First-principles data

Within LAK, trigonal Cr1 Mo1 N2 (#164) is found to have a D(E) averaged from about 0.2 eV below to about 0.2 eV above EF of 0.639 states/eV per atom and a mean Fermi speed of 4.482 10⁵ m/s.
KNaPo (P4/nmm) was studied in DFT-HSE06, where its volume equals 37.7 Å^3/atom.
hexagonal Ag1 As1 Ca1 (#187) was studied in AM05, where its calculated energy band gap equals 0.00 eV.
Within DFT-PBEsol, rhombohedral Cd3 Mg1 Se5 Sn1 (#160) is found to have a D(E) averaged from about 0.2 eV below to about 0.2 eV above EF of 0.101 states/eV per atom.
Within PET-MAD-S 1.6 (machine-learned potential), rhombohedral Cl6 In2 K1 Y1 (#146) (R3-type order, 100% pairs of dissimilar atoms) is found to have a volume of 33.1 Å^3/atom.
Within DFT-r2SCAN, cubic K1 O3 Ta1 (#221) (remark: doubtful) is found to have a hole effective mass mh* harmonically averaged over directions of 1.479 m0.
rhombohedral Ca1 Ge1 La2 O6 (#148) was studied in MACE-MPA-0 (machine-learned potential), where its lowest optical-branch frequency at the BZ center (negative for an imaginary mode) equals 98.94 1/cm.
Within mBEEF, tetragonal Mn1 N1 (#139) (-2% (100) biaxial strain) is found to have a D(E) averaged from about 0.4 eV below to about 0.4 eV above EF of 0.306 states/eV per atom and a largest local magnetic moment (spin contribution) of 3.367 μ_B. In the lab, unstrained Mn1 N1 (theta-Mn1 N1, tetragonally distorted NaCl type, I4/mmm) shows an ordered moment of 3.3 μB (for Mn, 300 K, neutron powder diffraction).
tetragonal Al4 W5 (#139) was studied in DFT-r2SCAN, where its D(E) averaged from about 0.2 eV below to about 0.2 eV above EF equals 0.575 states/eV per atom.
Within rev-vdW-DF2, orthorhombic TiPd martensite (uniaxial strain ∥ [001]: +1%, transverse dimensions constant) is found to have a D(E) averaged from about 0.2 eV below to about 0.2 eV above EF of 1.138 states/eV per atom and a mean Fermi speed of 3.007 10⁵ m/s.
orthorhombic Al2 Nb1 W5 (#65) was studied in DFT-r2SCAN, where its B0 equals 237 GPa.
Within MACE-MPA-0 (machine-learned potential), tetragonal ordered GeS0.2Se0.6Te0.2 (#107) is found to have a volume of 23.6 Å^3/atom.